Computed values

SevenNet-0 (machine-learned potential) run on MnTe (I-4m2) finished: atomic volume = 32.4 Å³/atom [measured: MnTe (P63/mmc): volume = 25.70 Å³/atom (300 K, diffraction)]
WC run on InPdNb₄ (P2/m) finished: electronic density of states near the Fermi level (within about 0.4 eV) = 0.715 states/eV per atom
DFT (LDA) run on TaAlCaSrO₆ (F-43m) finished: Γ-point frequency of the computational cell's topmost phonon branch = 915.0 1/cm
DFT-HSE06 run on MoRh5 (P-62m), on the lattice of MoPd5 finished: computed band-gap energy = 0.00 eV
DFT-PBEsol run on In₃ZnBa (I-4m2) finished: ρλ product along [001] = 23.80 10⁻¹⁶ Ω m²
DFT-PBEsol run on W2NiPt (Pmmm) (remark: without LO-TO splitting) finished: highest optical phonon frequency at Γ = 224 1/cm
DFT-PBEsol run on ZrSc₃ (P4/mmm) finished: formation energy from the elements = 0.02 eV per atom
OFR2 run on NiSn2 (Fm-3m) finished: formation energy from the elements = -0.18 eV per atom
r²SCAN+rVV10 run on Zr2NiSi (P21/m) finished: electronic density of states near the Fermi level (within about 0.2 eV) = 0.858 states/eV per atom
DFT-r2SCAN run on TiSrF₅ (C2/c), under 4.5 GPa pressure finished: maximum site-projected spin moment = 0.745 μ_B
LAK run on Ga₄CuPt (P4/mmm) finished: atomic volume = 17.4 Å³/atom
DFT (LDA) run on L10 AlMn (remark: doubtful: it relaxed to a cell whose proportions differ from the given one's by over 8%) finished: computed band-gap energy = 0.00 eV
EV93 run on CdMgS₂ (I-42d) finished: relative permittivity εr (electronic contribution, averaged over directions) = 4.354, n_avg (long-wavelength limit, mean over directions) = 2.087, extraordinary minus ordinary refractive index = -0.001
DFT-r2SCAN run on Cd₇MgSSe₇ (P3m1) finished: me* = 0.12 mₑ
SevenNet-0 (machine-learned potential) run on W5Mo (P-3m1) finished: atomic volume = 16.2 Å³/atom
r²SCAN+D4 run on BiLaCs₂Te₄ (P2/m) finished: computed band-gap energy = 1.80 eV
r²SCAN+D3(BJ) run on C₃FN (P2₁/m) finished: atomic volume = 15.0 Å³/atom
DFT-r2SCAN run on BaCrNiAs2 (I-4m2), at 4 GPa (remark: doubtful) finished: relative change in volume ΔV/V0 = -5.312 %
DFT (LDA) run on Ga₃P₂As (I-4m2) finished: computed band-gap energy = 1.10 eV
r²SCAN+rVV10 run on Ga₆InP₅As₂ (R3m) finished: computed band-gap energy = 0.84 eV
r²SCAN+D3(BJ) run on GaAgCl₃Br (P1) finished: me* = 0.52 mₑ
DFT-HSE06 run on HfCdN₂ (R-3m), in the MgHfN₂ lattice finished: computed band-gap energy = 3.03 eV
SevenNet-l3i5 (machine-learned potential) run on AuGeAs (C2) finished: Γ-point frequency of the computational cell's topmost phonon branch = 238.3 1/cm
DFT-PBEsol run on In₂CaO₄ (Cmcm), under biaxial strain of +0.5% in the (100) plane finished: atomic volume = 12.7 Å³/atom
GFN1-xTB (tight binding) run on Ga₄InP₃As₂ (I-4m2) (remark: without LO-TO splitting) finished: highest optical phonon frequency at Γ = 335 1/cm
DFT-PBEsol run on BiRbTe₂ (R-3m) finished: Debye temperature (elastic) = 155.7 K
DFT-PBEsol run on HfPtAgCu (I-4m2), on the lattice of HfPtPdCu finished: ρ(300 K) = 26.0 μΩ-cm
DFT-r2SCAN run on Pd₃CaB (P4mm), under +3% shear between [001] and [110] finished: computed band-gap energy = 0.00 eV
MACE-MPA-0 (machine-learned potential) run on LaCoBN (P4/nmm) finished: bulk modulus K = 144 GPa
rVV10 run on Bi₂SrO₄ (C2/m), under biaxial strain of +0.75% in the (100) plane (remark: without LO-TO splitting) finished: highest optical phonon frequency at Γ = 629 1/cm
DFT-PBEsol run on AlBeSiP₃ (Cc) finished: directional harmonic mean hole mass ⟨1/mh*⟩⁻¹ = 0.436 mₑ, arithmetic mean of the Voigt and Reuss shear moduli = 57.61 GPa, aggregate Young's modulus Y (VRH) = 143.1 GPa, Γ-point frequency of the computational cell's topmost phonon branch = 586.2 1/cm, polycrystalline Poisson's ratio ν (Hill average) = 0.241, polycrystalline longitudinal sound velocity = 8.302 km/s
DFT-PBEsol run on ZnHg₃STe₃ (R3m) finished: minimum optical phonon frequency ω_min at the Γ point (imaginary modes negative) = 16.69 1/cm